DFT results

optB88-vdW gives PtTiS2Se2 [P2/m, #10] (constrained to the HfPtS2Se2 lattice) a theoretical lowest direct band-gap energy E_dir of 0.440 eV.
DFT (PBEsol) predicts that hexagonal NiTe has a volume of 18 Å³/atom. Experimentally, it has a volume of 18.15 Å³/atom (diffraction).
PET-OMat-S (machine-learned potential) gives In2Ga3Sb5 [R3m] a volume of 33 Å³/atom.
vdW-DF-C09 gives RuHfSr2O6 [C2/m, #12] an average DOS within approximately ±0.2 eV of the Fermi level of 0.289 states/eV per atom, a spin polarization ratio near the Fermi energy of -82.62 % and a maximum local spin moment of 1.264 μB.